Calculated properties

[GGA-PBE] rhombohedral ScBiAlInO6 (R3) (remark: doubtful): conduction-band effective mass = 1.39 m_0
[GGA-PBEsol] tetragonal YTaO4 (P-4m2), pressure: 3 GPa: calculated smallest direct gap = 2.798 eV; vs lab value: YTaO4 (C2/c) at ambient pressure: band gap 5.0 eV (transmittance)
[GGA-PBEsol] monoclinic ScAlB2N4 (Pm), -2% strain applied along the [001] axis: volume per atom = 8.4 Å³ per atom
[MACE-MPA-0 (machine-learned potential)] monoclinic Si4GeC3 (Cm), uniaxially strained by +1.5% along [010], zero transverse strain: E(ε) − E(0) = 2.240 meV per atom, σ_uniaxial (tensile > 0) = 3.653 GPa